Within optB86b-vdW, CsAgS (Cmcm, #63) is found to have a theoretical E_gap of 1.94 eV.

NbAl (Fd-3m) was studied in PBE, where its theoretical E_gap equals 0.00 eV.

Within PBE, Nd2Au2Bi (P4/mbm, #127) (remark: 4f levels left out) is found to have a theoretical E_gap of 0.00 eV.

KAu3Sn3 (Pmmn, #59) was studied in PBE, where its theoretical E_gap equals 0.00 eV.

Within HSE06, FeVF6 (R-3, #148) is found to have a theoretical E_gap of 2.47 eV.

Within HSEsol, orthorhombic CsSnBr3 is found to have a theoretical E_gap of 1.04 eV.

Within DD-RSH-CAM with spin-orbit coupling, half-Heusler LiCdP is found to have a theoretical E_gap of 1.47 eV. Measurements on LiCdP (F-43m) find a band gap of 1.3 eV (half-Heusler).

Within DD-r2SCANH with spin-orbit coupling, NbSe2Br2 (C2/m) is found to have a theoretical E_gap of 2.04 eV.

Within HSE06, Ac2ZrO4I2 (I4/mmm, #139) is found to have a theoretical E_gap of 3.78 eV.

Within r2SCANh, NaScS2 (R-3m, #166) is found to have a theoretical E_gap of 2.70 eV.

Within r2SCAN+rVV10, MgZr2N (P-3m1, #164) is found to have a theoretical E_gap of 0.00 eV.

Zr5Ir3 (P6_3/mcm, #193) was studied in r2SCAN, where its theoretical E_gap equals 0.00 eV.

Within HSE06, Cs2AgAuCl6 (P4/mmm, #123) is found to have a theoretical E_gap of 0.00 eV.

Within r2SCAN, KMn2FeS4 (P2/c, #13) is found to have a theoretical E_gap of 1.31 eV.

Within PBE, Mn5SiB2 (I4/mcm, #140) is found to have a theoretical E_gap of 0.00 eV. In the lab, it shows a band gap of 0 eV (metallic, no gap).

double perovskite Ba2CaWO6 (Fm-3m, #225) was studied in GW (G0W0@r2SCAN), where its theoretical E_gap equals 4.75 eV. In the lab, Ba2CaWO6 (I4/m) shows a band gap of 3.6 eV (powder, diffuse reflectance).

Within r2SCAN+rVV10, Li2BeGeO4 (C2221) is found to have a theoretical E_gap of 5.13 eV.

Within r2SCANh, Y2PH3 (P-3m1, #164) is found to have a theoretical E_gap of 1.15 eV.

Within HSE06, CuAs2Cl (C2/m, #12) is found to have a theoretical E_gap of 1.23 eV.

Within HSE06, K2CaMgBi2 (Pccm, #49) is found to have a theoretical E_gap of 1.28 eV.

K2Te7 (R-3c) was studied in HSE06, where its theoretical E_gap equals 0.77 eV.

TlSbP2S6 (P21) was studied in HSEsol, where its theoretical E_gap equals 2.65 eV. In the lab, it shows a band gap of 2.34 eV (powder, diffuse reflectance).

Ti3W2O11Cl2 (P1, #1) was studied in r2SCAN+rVV10, where its theoretical E_gap equals 1.31 eV.

Within HSE06, KRhF4 (Cmcm, #63) is found to have a theoretical E_gap of 2.15 eV.